DFT (LDA) run on PbTl2GeTe2 (R3m), sheet, 1 layer finished: mean density of states in a window of roughly ±0.2 eV centred on EF = 0.043 states/eV per atom
DFT-PBEsol run on Mo (molybdenum) (Im-3m), (111) surface plane, thickness t = 5.4 Å finished: surface energy = 3.41 J/m2; vs expt.: Mo (bcc, Im-3m): mean surface energy 2.2 J/m²
DFT-PBEsol run on YS (yttrium monosulphide), slab model of the (001) surface, t ≈ 11 Å, outermost Y atoms replaced with La finished: mean density of states in a window of roughly ±0.2 eV centred on EF = 0.475 states/eV per atom
DFT-PBEsol run on PdNiGe2 (Pmn21), (100) surface, 5.3 Å film finished: surface energy = 1.42 J/m2
r2SCAN+D3(BJ) run on tetragonal lanthanum carbide, (001) surface plane, thickness t = 16.3 Å finished: calculated band gap = 0.00 eV; vs expt.: bulk LaC2 (I4/mmm): band gap 0 eV (a metal, no gap)
DFT-PBEsol run on Mg2CdHg3S6 (magnesium cadmium mercury sulfide) (Cm) finished: ΔEf = -0.68 eV atom⁻¹
HSE06@PBE run on In2TeSe (R3m), sheet, 1 layer finished: calculated band gap = 1.75 eV
DFT-PBEsol run on Sn2GeSi5 (Pmm2), neutral Ge-on-Si antisite (next to 1 Ge, 2 Si and 1 Sn), 32-atom cell, from the pure elements finished: defect formation enthalpy ΔHf = -0.06 eV
SevenNet-l3i5 (machine-learned potential) run on β-Si3N4 (P63/m), O substituting for N (site 1 of 2), 1 in 24 finished: substitution energy E_sub = -1.60 eV
DFT (LDA) run on FeS (iron monosulfide) (P4/nmm), atomically thin sheet, 1 ML finished: E_vac − EF = 5.06 eV
DFT-PBE run on ScTaB2 (scandium tantalum boride) (Pmn2_1), (100) surface plane, thickness t = 4.7 Å finished: mean density of states in a window of roughly ±0.2 eV centred on EF = 0.538 states/eV per atom
WC run on Ni20B6Sn3 (Fm-3m) (remark: doubtful: the moment doesn't fit the electron count, so bands are partly filled on this k-mesh) finished: maximum site-projected spin moment = 0.029 μB
r2SCAN+rVV10 run on ZrSi2 (zirconium disilicide) (Cmcm), (001) surface plane, thickness t = 5.5 Å (remark: doubtful: it includes the strain energy of another functional's geometry) finished: surface energy = 1.89 J/m2
DFT-PBEsol run on RuAl2N3 (ruthenium aluminum nitride) (Pmmn), (010) surface plane, thickness t = 4.2 Å finished: surface energy = 1.41 J/m2
hybrid DFT (HSE06) run on InAl3AsBi3 (Cm), (010) surface plane, thickness t = 4.4 Å finished: VBM depth below vacuum = 5.12 eV
DFT (r2SCAN) run on Cu-Al compound Cu3Al4 (C2/m) finished: ΔEf = -0.11 eV atom⁻¹